DFT (LDA) predicts that SiGe3C4 (space group P-43m, No. 215) ((111) plane strained biaxially by +3%) has a volume per atom of 12 A^3/atom.
PET-MAD-S 1.6 (machine-learned potential) gives NaBrF2 (space group R-3m, No. 166) a volume per atom of 18 A^3/atom.
SevenNet-l3i5 (machine-learned potential) gives K4BeP2 (space group R-3m, No. 166) a volume per atom of 32 A^3/atom. As measured, it has a volume of 32.36 Å³/atom (diffraction).
GFN1-xTB (tight binding) gives In2PAs (space group P-4m2, No. 115) (2 GPa) a volume per atom of 26 A^3/atom.